First-principles data

formula & space group & system & functional & remark & result & measured \\
\hline
BaMo$_2$As$_2$ (barium molybdenum arsenide) & Immm & - & r2SCAN & - & ΔE$_f$ -0.63 eV per atom & - \\
AuNbS$_2$ (gold niobium sulfide) & P$\bar{6}$m2 & - & PBE & - & ΔE$_f$ -0.83 eV per atom & - \\
Cs2PdCl2F2 & Cmmm & (201) surface & r²SCAN+rVV10 & - & depth of the conduction band minimum below the vacuum level in semilocal DFT 3.97 eV; ionization energy (IE) calculated with a semilocal XC functional 5.95 eV & - \\
K$_5$Ir$_4$Zn$_2$As$_6$ (potassium iridium zinc arsenide) & I4/mmm & (001) facet & r²SCAN+rVV10 & - & E$_{surf}$ 0.10 J/m2 & - \\
cotunnite-type SrCl2 & Pnma & - & r²SCAN+rVV10 & - & ΔE$_f$ -2.93 eV per atom & SrCl2 (Fm-3m): formation enthalpy = -828.4 kJ/mol (298 K) \\
CuGaCl$_4$ (copper gallium chloride) & P$\bar{4}$2c & - & r2SCAN & - & density 3.06 g cm⁻³; decomposition energy (negative if stable) -32 meV per atom; cohesive energy E$_c$ 3.08 eV per atom & - \\
Si: silicon with 1 O and 1 H added, and 1 Si removed, in charge state −1, structure 48d331 & - & - & PBEsol & - & energy change from the start -1.44 eV & - \\
Er-Y-Ru compound ErYRu$_2$ & Fm$\bar{3}$m & - & r2SCAN & - & density 9.95 g cm⁻³; decomposition energy (negative if stable) 23 meV per atom; density of states at the Fermi energy 0.63 per eV per atom & - \\
KAs4O6Cl & P6/mmm & (0001) surface & r²SCAN+rVV10 & - & depth of the conduction band minimum below the vacuum level in semilocal DFT 2.64 eV; ionization energy (IE) calculated with a semilocal XC functional 6.59 eV & - \\
La3Co4Ge2Si2 & I4/mmm & - & r2SCAN & - & largest atom-resolved magnetic moment 1.04 μB; μ_0M_s 0.00 T; absolute DOS spin polarization at E$_F$ 0.0 %; energy advantage of parallel spin alignment over the best alternative arrangement -10 meV per magnetic atom & - \\
AgSe & Fm-3m & (100) surface & r2SCAN & - & E$_{surf}$ 0.34 J/m2 & - \\
CsBi$_2$F$_7$ (cesium bismuth fluoride) & Pmmn & - & DD-r²SCANH with spin-orbit coupling & - & excess of the smallest direct bandgap over the fundamental bandgap at the DD-r2SCANH level 0.00 eV & - \\
KLa$_3$P$_2$Te$_2$(01$\bar{1}$5) & R$\bar{3}$m & - & r²SCAN+rVV10 & - & E$_{surf}$ 0.67 J/m2 & - \\
Pt/Ru(0001) at −1.5% strain, 300 °C, 3000 Pa & - & - & PBE & counted from water less hydrogen & ΔE_O 1.93 eV & - \\
alpha-LiAlO$_2$ & R$\bar{3}$m & - & r2SCAN & - & ΔE$_f$ -2.98 eV per atom & LiAlO2 (P41212): formation enthalpy = -1190 kJ/mol (298 K, Kubaschewski's thermochemical tables) \\
α-NaOH(010) & - & - & r²SCAN+rVV10 & - & ionisation energy 4.15 eV & - \\
RbNaPd$_4$P$_4$ (rubidium sodium palladium phosphide) & Amm2 & - & r2SCAN & - & density 5.04 g cm⁻³; decomposition energy (negative if stable) 51 meV per atom; cohesive energy E$_c$ 3.71 eV per atom; density of states at the Fermi energy 0.24 per eV per atom & - \\
Ba$_2$V$_2$O$_7$ (barium vanadium oxide) & P$\bar{1}$ & lanthanum-on-barium substitution (La$_{\mathrm{Ba}}$) & the study of a defect in HSE06 (on r²SCAN's structures) & - & donor level below the CBM (HSE06) 1.30 eV; acceptor transition level of the defect above the valence band maximum (HSE06) 4.39 eV; HSE06-calculated depth ΔE of the deepest defect level from the closer of E$_c$ and E$_v$ 1.30 eV & - \\
LiTe$_2$O$_4$Cl & P4/mmm & - & r²SCAN+rVV10 & - & magnetization M 0.00 μ_B/atom & - \\
Ga-doped Si (10^20.3 cm⁻³) grown at 850 °C & - & - & HSE (25% exact exchange in Si, 33% in Ge) defect energies in mass action & - & log10 of the hole concentration in cm⁻³ 20.30; dopant supersaturation 0.438 eV & - \\
Co$_3$NiB$_4$ (cobalt nickel boride) & Pm & - & r2SCAN & - & ΔE$_f$ -0.28 eV per atom & - \\
Ba-Pt compound Ba$_2$Pt & P$\bar{3}$m1 & - & PBE & - & magnetization M 0.00 μ_B/atom & - \\
Mg-Hg compound Mg$_2$Hg & Pnma & - & r2SCAN & - & magnetization M 0.00 μ_B/atom & - \\
Ca-Pt compound CaPt & Pm$\bar{3}$m & (110) facet & r²SCAN+rVV10 & - & E$_{surf}$ 1.06 J/m2 & - \\